DFT results

According to r2SCAN meta-GGA, Ag2MgSnTe4 [I-42m, No. 121] has a volume of 33.6 Å³/atom.
At the r²SCAN+U level, Y7AlCr8Te8O48 [P-1, No. 2] shows a volume of 12.0 Å³/atom.
At the r²SCAN+rVV10 level, Pd4Cu5Al [C2/m, No. 12] (NSP calculation) shows a volume of 12.9 Å³/atom.
At the r2SCAN meta-GGA level, La3Pd3Cu2 [P-62m, No. 189] shows a volume of 22.0 Å³/atom.
According to r2SCAN meta-GGA, KBaAsO4 [Pnma, No. 62] has a volume of 16.9 Å³/atom.
At the GGA-PBEsol level, Cr3Ni12Zn [P4/mmm, No. 123] shows a volume of 10.7 Å³/atom.
At the r2SCAN meta-GGA level, ScOsGe [P-62m] shows a volume of 16.1 Å³/atom.
According to r²SCAN+rVV10, YBi2Cu2O4Se2 [I4/mmm, No. 139] has a volume of 16.6 Å³/atom. As measured, it has a volume of 16.58 Å³/atom (diffraction).
At the r²SCAN+U+rVV10 level, Magnéli phase V3O5 [P2/c, No. 13] shows a volume of 10.2 Å³/atom. As measured, it has a volume of 10.24 Å³/atom (diffraction).
According to r2SCAN meta-GGA, CoIr5 [Cmmm, No. 65] has a volume of 13.8 Å³/atom.
At the r²SCAN+rVV10 level, MgZnTeSe [P3m1, No. 156] shows a volume of 27.3 Å³/atom.
According to r2SCAN meta-GGA, BiTeSe [P2_1/c, No. 14] has a volume of 32.4 Å³/atom.
According to r2SCAN meta-GGA, Li2CdIn [F-43m, No. 216] has a volume of 19.0 Å³/atom.
At the r2SCAN meta-GGA level, CrPt11Ge24 [P2/m, No. 10] shows a volume of 17.6 Å³/atom.
According to HSE06 hybrid DFT, SnGe2O6 [C2/c, No. 15] has a volume of 13.4 Å³/atom.
At the r2SCAN meta-GGA level, CaAg3Ga2 [Cmmm] shows a volume of 19.5 Å³/atom.
According to r²SCAN+rVV10, RbCu2I3 [Pnma, No. 62] has a volume of 33.3 Å³/atom.
At the r2SCAN meta-GGA level, ThGeSe [I4/mmm, No. 139] shows a volume of 24.3 Å³/atom.
At the r²SCAN+rVV10 level, Sc3ZnO [Pm-3m, No. 221] shows a volume of 16.3 Å³/atom.
According to r²SCAN+rVV10, Nd2Te [I4/mmm, No. 139] has a volume of 29.6 Å³/atom.
At the r2SCAN meta-GGA level, Tc4Al3 [I4/mmm, No. 139] shows a volume of 13.9 Å³/atom.
According to r²SCAN+D4, Bi4Te5S [Cm, No. 8] has a volume of 34.0 Å³/atom.
At the HSEsol level, CuAu-ordered GaAlAs2 [P-4m2, No. 115] shows a volume of 22.4 Å³/atom.
At the r²SCAN+rVV10 level, alpha-Th (NSP calculation) shows a volume of 31.3 Å³/atom. In the lab, Th (Fm-3m) shows a volume of 32.86 Å³/atom (diffraction).
According to r2SCAN meta-GGA, La2RuN3 [Immm, No. 71] has a volume of 15.5 Å³/atom.
According to r2SCAN meta-GGA, FeCoB2 [Pmc2_1, No. 26] has a volume of 7.8 Å³/atom.
At the GGA-PBEsol level, GaSiO3 [P-31m, No. 162] shows a volume of 11.5 Å³/atom.
According to r²SCAN+rVV10, SrAg [Pnma, No. 62] has a volume of 30.9 Å³/atom. Measurements on it find a volume of 31.59 Å³/atom (diffraction).
According to r²SCAN+rVV10, Ag16Hg8Sn7VSe8S24 [Cm, No. 8] has a volume of 24.7 Å³/atom.
At the r²SCAN+rVV10 level, Mo8Cr [I4/mmm] shows a volume of 15.2 Å³/atom.
According to r²SCAN+D4, Bi2SbTe2 [C2/m, No. 12] has a volume of 34.2 Å³/atom.
According to r²SCAN+rVV10, Rb3Sb2Cl9 [Pnma] has a volume of 30.4 Å³/atom.